Simulation summary

Fe4W [Fmmm] was studied in DFT-r2SCAN, where its V/N equals 12.4 A^3/atom.
Within DFT-HSE06, AlAu2NaF6 [R-3] is found to have a calculated bandgap of 2.46 eV.
PtAu2Zn3 [P4/mmm] (on the lattice of NiAu2Zn3) was studied in DFT-HSE06, where its calculated bandgap equals 0.00 eV.
MoVSi2 [Pmm2] was studied in PET-MAD-S 1.6 (machine-learned potential) (remark: doubtful: it relaxed to a cell whose proportions differ from the given one's by over 8%), where its V/N equals 13.6 A^3/atom.
Mg4CdSSe4 [I-4m2] was studied in PET-OMAD-S (machine-learned potential), where its frequency of the lowest Γ-point optical mode (negative values denote imaginary frequencies) equals 35.46 cm^-1.
FeNi3Al4 [P4/mmm] was studied in EAM (force field), where its V/N equals 13.3 A^3/atom.
Within DFT-r2SCAN, Cu2Pt3 [R-3m] (under an applied pressure of 8 GPa) is found to have a length of lattice vector a of 2.691 angstrom, a cell parameter along the c axis of 32.34 angstrom, a mass density of 17.50 g/cm^3 and an average nearest-neighbor distance of 2.603 angstrom.
OsCs2O2F4 [C2/m] (uniaxial strain ∥ [001]: -1.2%) was studied in DFT-r2SCAN, where its V/N equals 18.7 A^3/atom.
Within HISS, CuRhZr4 [Cmmm] is found to have a calculated bandgap of 0.00 eV.
Within B3LYP, TlKH2F4 [I422] is found to have a V/N of 15.6 A^3/atom.
Within DFT-HSE06, Al4CO4 [Cmc21] (+1% uniaxial strain along [010]) is found to have a calculated bandgap of 5.22 eV.
Within HISS, SiO2 [Cc] is found to have a calculated bandgap of 8.51 eV. Experiment gives SiO2 (quartz, P3121) a band gap of 9.0 eV (approximate).
Within BLYP+D3(BJ), Mg2Zn3S4Se [R3m] (remark: doubtful: it includes the strain energy of another functional's geometry) is found to have a ΔH_f of -1.23 eV/atom.
Within r2SCANh, HgSO4 [Pmn21] is found to have a calculated lowest direct band-gap energy E_dir of 3.338 eV.
TiPd2Sb [P4/mmm] was studied in PET-OMAD-S (machine-learned potential), where its polycrystalline shear modulus in the Voigt-Reuss-Hill approximation equals 40.75 GPa, its modulus of elasticity (Hill average) equals 112.3 GPa, its elastic stiffness c11 equals 186.8 GPa, its elastic stiffness c12 equals 140.1 GPa, its elastic stiffness c13 equals 132.3 GPa and its elastic stiffness c33 equals 196.8 GPa.
Within DFT-PBEsol, AlAgS2 [C2/c] (remark: doubtful: it relaxed to a cell whose proportions differ from the given one's by over 8%) is found to have a calculated lowest direct band-gap energy E_dir of 2.208 eV. Experimentally, AlAgS2 (chalcopyrite, I-42d) has a band gap of 3.13 eV.
Within DFT-PBEsol, Ba3SSe2 [Immm] is found to have a bulk modulus of 42 GPa.
Sr3SSe2 [P-3m1] was studied in DFT-r2SCAN, where its length of lattice vector a equals 4.380 angstrom, its cell parameter along the c axis equals 10.74 angstrom, its mass density equals 4.214 g/cm^3, its average nearest-neighbor distance equals 3.087 angstrom, its shortest bond length from S to its first coordination sphere equals 3.054 angstrom and its distance from sulfur to the furthest atom in its first coordination sphere equals 3.054 angstrom.
Within HISS, Ag3Mg5 [Cmmm] is found to have a calculated bandgap of 0.00 eV.
Within EAM (force field), Ag5Fe4 [I4/mmm] (using the Fe4Pt5 cell parameters) (remark: without LO-TO splitting) is found to have a highest-frequency Γ mode without LO–TO splitting of 302 cm^-1.
Within Stillinger-Weber (force field), Zn2HgCdTe4 [I-4] is found to have an elastic stiffness c44 of 23.09 GPa, a ν_H of 0.327, a polycrystalline longitudinal sound velocity of 3.365 km/s, a speed of sound (shear waves, polycrystal) of 1.706 km/s and an elastic Debye temperature θ_D of 181.2 K.
GeTi2SiSb2 [P-4m2] was studied in optB86b-vdW, where its density of electronic states g(E) within roughly 0.2 eV on either side of the Fermi level equals 0.466 states/eV per atom.
Within DFT-r2SCAN, L21 GaFe2Cr is found to have a frequency of the lowest Γ-point optical mode (negative values denote imaginary frequencies) of 172.3 cm^-1.
In3PdCu2Y3 [P-62m] was studied in HISS, where its density of electronic states g(E) within roughly 0.4 eV on either side of the Fermi level equals 0.430 states/eV per atom, its polycrystalline shear modulus in the Voigt-Reuss-Hill approximation equals 40.11 GPa, its modulus of elasticity (Hill average) equals 103.9 GPa, its elastic stiffness c11 equals 140.8 GPa, its elastic stiffness c12 equals 45.27 GPa and its elastic stiffness c13 equals 75.25 GPa.
MgSiO3 [Ibam] was studied in DFT-PBEsol, where its average high-frequency dielectric constant equals 2.406 and its directionally averaged long-wavelength refractive index equals 1.551. Measurements on MgSiO3 (Pbca) find an electronic permittivity of 2.76 (along a, 60 K, polarised infrared reflectance). Measurements on MgSiO3 (phase not stated) find a refractive index of 1.65 (at 589 nm).
Within vdW-DF2, HgCN2 [R-3m] is found to have a frequency of the lowest Γ-point optical mode (negative values denote imaginary frequencies) of 127.1 cm^-1.
Within HISS+SOC, LuBaTe2 [R-3m] (using the BaLaTe2 cell parameters) is found to have a density of electronic states g(E) within roughly 0.2 eV on either side of the Fermi level of 0.476 states/eV per atom and an average electron speed at the Fermi level of 5.436 10⁵ m/s.
Within DFT-HSE06, CuAuSrSi2 [I-4m2] (uniaxial strain ∥ [001]: +0.8%) is found to have a calculated bandgap of 0.00 eV.
Within r2SCAN+D3(BJ), SbGaTe3 [P21/m] is found to have an average electron effective mass of 0.13 mₑ.
Within DFT-r2SCAN, In3Tl2Br3I2 [C2/m] is found to have a V/N of 39.4 A^3/atom.
Within MACE-MPA-0 (machine-learned potential), Hf2PbSrO6 [Imm2] (uniaxial strain ∥ [001]: +2%) is found to have an E_strain of 3.688 meV per atom and a stress along the uniaxial loading direction (positive for tension) of 4.149 GPa.
Hg2GeSiAs4 [I-4] (-1% uniaxial strain along [001]) was studied in DFT-r2SCAN, where its length of lattice vector a equals 5.962 angstrom, its cell parameter along the c axis equals 11.10 angstrom, its mass density equals 6.745 g/cm^3, its average nearest-neighbor distance equals 2.450 angstrom, its shortest bond length from Ge to its first coordination sphere equals 2.451 angstrom and its distance from germanium to the furthest atom in its first coordination sphere equals 2.451 angstrom.